Computed values

| crystal | space group | case | theory | calculated direct gap Eg,dir [eV] | experiment |
|---|---|---|---|---|---|
| cubic trisilicon tetranitride | - | - | GGA-PBEsol | 3.313 | band gap 5.05 eV (γ, spinel, direct) |
| 19H-carborundum | P3m1, trigonal | +3% [0001] uniaxial strain | HSE06@PBE | 4.115 | unstrained SiC (3C, F-43m): smallest direct gap 5.8 eV (X5v-X1c critical point transition, assigned with band calculation, reflectivity) |
| MgO2Zn | Pmc21, orthorhombic | +3% [001]/[100] shear strain | vdW-DF | 2.174 | MgO2Zn (alloy, P63mc): band gap 4.5 eV (film) |
| Pb2AsTaO6 | Amm2 | +1% uniaxial strain along [001] | GGA-PBEsol | 1.480 | - |
| yttrium monoaluminate | C2/m, monoclinic | - | HSE06@PBE | 5.817 | - |
| MoS3SeW | R3m, rhombohedral | (0001) in-plane biaxial strain of +3% | GFN1-xTB (tight binding) | 0.375 | - |
| MgSnN2 | P3m1 | on the lattice of MgGeN2 | HSEsol | 1.322 | unstrained MgSnN2 (alloy, Fm-3m): band gap 2.3 eV |
| O6Pb2ScTa | Amm2, orthorhombic | - | GGA-PBE | 2.890 | - |